[PBE] Ba-Cu-Ga compound BaCu3Ga4 [P4/mmm, #123], V(Cu)^× defect (5-fold site), calculated in a cell of 32 atoms: average displacement of first-nearest-neighbor atoms away from the defect site = 0.140 Å, displacement d_max of the most displaced host atom = 0.568 Å
[PBEsol] Ta2NbSi6, (001) film, about 13 Å thick ({0001} on the underlying hexagonal axes): unit cell dimension a = 4.765 Å, b-axis length = 8.256 Å, avg. NN distance rNN = 2.573 Å, separation of the outermost nuclei along the surface normal = 11.10 Å
[PBE] Y-Fe-Cu compound Y3FeCu [P63/m, #176] (remark: doubtful: it includes the strain energy of another functional's geometry): energy relative to the composition-weighted average of Y3Cu2 and Y3Fe2 in their P63/m forms = 14.37 meV/atom
[PBE] Li2MgAg4Zn [R-3m], (10-10) surface, 6.6 Å film (remark: doubtful): density of states within about 0.2 eV of the Fermi energy = 0.350 states/eV per atom
[PBE] MgTiN2 (magnesium titanium nitride) [Pnma, #62], (001) slab, film thickness 7.1 Å: EA = 2.77 eV
[vdW-DF-C09] HfSnS2Se2 [Pm, #6], ultrathin sheet, layer number N = 1 (remark: doubtful): work function = 6.20 eV
[LDA] α′-CoFe (remark: doubtful: it includes the strain energy of another functional's geometry): formation enthalpy = 0.09 eV per atom
[LDA] CrB-type CaSi [Cmcm], (100) surface, 13.5 Å film: density of states within about 0.2 eV of the Fermi energy = 0.525 states/eV per atom
[HSE06@PBE] GaAlAs2 (gallium aluminum arsenide) [P3m1, #156]: computed E_gap = 1.43 eV
[HSE06] rock-salt RbCl, V(Cl)^× defect, calculated in a cell of 32 atoms: computed max. energy gap near EF = 4.910 eV, computed energy of the lowest unoccupied state relative to the highest occupied state = 0.541 eV, largest on-site spin moment = 0.011 μ_B [measured: undoped RbCl (rocksalt, Fm-3m): band gap = 8.2 eV (80 K, direct, Γ15(3/2)-Γ1 interband threshold, optical absorption)]
[PBEsol] CeRu2Si2 (cerium ruthenium silicide) [I4/mmm, #139], (100) slab, film thickness 6.2 Å: surface energy γ = 2.30 J/m^2
[SevenNet-l3i5 (machine-learned potential)] TiVC2 [P4/mmm]: average volume per atom = 9.6 Å³ per atom
[LDA] Y-Ag-In compound YAg4In [F-43m, #216], Ag(Y)^× defect, calculated in a cell of 24 atoms: average displacement of first-nearest-neighbor atoms away from the defect site = -0.049 Å, displacement d_max of the most displaced host atom = 0.271 Å
[PET-OMat-S+D3(BJ) (machine-learned potential)] Hg4TeSe3 [P-43m, #215]: compression modulus = 43 GPa
[AM05] TaNb3N4 [C2]: energy relative to the composition-weighted average of NbN and TaN in their I41md forms = -2.775 meV/atom
[PBEsol+D3] β-GaSe, ultrathin sheet, 3 monolayers: EA = 3.93 eV [measured: GaSe (phase not stated): electron affinity = 3.35 eV]
[LDA (VWN)] WS2 (tungsten sulfide) [P63/mmc, #194], ultrathin sheet, 2 monolayers: computed direct band gap = 1.869 eV [measured: bulk WS2 (P63/mmc): smallest direct gap = 1.97 eV (spectroscopic ellipsometry)]
[PBEsol] AlIn4GaTe3Se3, ultrathin sheet (remark: doubtful): EA = 3.87 eV
[r2SCAN] HfTaC2 (hafnium tantalum carbide) [R-3m, #166], W(Ta) defect, 14.3% W-doped: unit cell dimension a = 3.201 Å, lattice constant c = 15.75 Å, mean dopant-site bond length (CN = 6) = 2.234 Å, relative variation of the volume per atom = -0.592 %
[revTPSS] GeCSi6 [Pm] (remark: doubtful: it includes the strain energy of another functional's geometry): energy relative to the composition-weighted average of GeSi3 and CSi3 in their P2/m forms = 14.26 meV/atom
[r2SCAN] B20 NiSi [P213], Cu substituting for Ni, 6.25% Cu: unit cell dimension a = 4.480 Å, mean dopant-site bond length (CN = 7) = 2.450 Å, relative variation of the volume per atom = 0.942 %
[PBE+D3(BJ)] CdZnCl4 (cadmium zinc chloride) [C2/m, #12]: ε(0) = 8.6
[PBEsol] MnFe5 [P2/m], (100) surface, 4.8 Å film: work function = 4.24 eV
[vdW-DF] Ru2P (ruthenium phosphide) [Fm-3m, #225], (111) slab, film thickness 12.7 Å (remark: doubtful: it includes the strain energy of another functional's geometry): surface energy γ = 1.64 J/m^2
[rev-vdW-DF2] WMoTe4 (tungsten molybdenum telluride) [P-6m2, #187], P(Te) defect (next to 3 W), substituted fraction x = 1/16 (remark: doubtful: the moment doesn't fit the electron count, so bands are partly filled on this k-mesh): net magnetic moment of the simulation cell (spin only) = 0.733 μ_B, largest on-site spin moment = 0.093 μ_B
[SevenNet-l3i5 (machine-learned potential)] TiNbS4 (titanium niobium sulfide) [Cmmm, #65], (010) slab, film thickness 8.4 Å: surface energy γ = 0.12 J/m^2
[PBEsol] W-Mo compound W4Mo [C2/m, #12]: unit cell dimension a = 12.99 Å, b-axis length = 4.451 Å, lattice constant c = 2.726 Å, density = 17.69 g cm⁻³, avg. NN distance rNN = 2.724 Å, β (conventional cell) = 98.02 degrees
[HSE06@PBE] GaBN2 [R3m], (11-20) surface, 5.8 Å film: ionization energy = 6.17 eV
[PBE] SrCoNiAs2 (strontium cobalt nickel arsenide) [I-4m2, #119]: average volume per atom = 18.5 Å³ per atom
[EAM (force field)] Fe-Pt-Ni compound FePtNi2 [Pmmm, #47], (110) slab, film thickness 8.3 Å: surface energy γ = 2.19 J/m^2
[r2SCAN] Mg2GeHfO6 [R3], neutral Mg vacancy (site 2 of 2), 40-atom cell: net magnetic moment of the simulation cell (spin only) = 2 μ_B, largest on-site spin moment = 0.337 μ_B
[HSE06@PBE] Sr2GaSbO6 [P4/mbm, #127], V(O)^× defect (next to 1 Ga and 1 Sb), calculated in a cell of 40 atoms (remark: doubtful): computed max. energy gap near EF = 2.661 eV [measured: undoped Sr2GaSbO6 (B-site ordered tetragonal double perovskite, I4/m): band gap = 3.83 eV (powder, 300 K, diffuse reflectance)]